Crystal; Space group; experiment; Theory; Remark; Theoretical band gap Eg [eV]
Li₂GaAlO₄; P2/m, monoclinic; -; HSE06; -; 6.84
CsLi(N3)2; I-42d; -; HSE06; -; 5.82
Fe₃V₃AsTe₃; R3m, rhombohedral; -; HSE06; -; 0.00
Sr₈TiSn₃O₁₆; Immm, orthorhombic; -; r2SCAN; -; 3.73
antifluorite K₂PdCl₆; -; -; HSE06; -; 2.25
Zn₂P₂S₆; C2/m, monoclinic; optical gap 3.3 eV (taking the gap as direct, at room temperature, from a Tauc plot of absorption, on a single crystal); optB86b-vdW; -; 1.94
Cr₃Mn₂ZnSi₉; C2, monoclinic; -; HSE06; -; 1.16
rhombohedral NdOF; -; -; HSE06; 4f levels left out; 6.07
HfGe₂Te₅; Cmcm, orthorhombic; -; HSE06; -; 0.44
baddeleyite-type NbON; P21/c; NbON (P21/c): band gap 2.1 eV (film); optB86b-vdW; -; 1.59
Li₂C₂; Immm, orthorhombic; -; HSE06; -; 4.72
AlN; F-43m; band gap 5.4 eV (zincblende, 0 K); HSE06; -; 4.56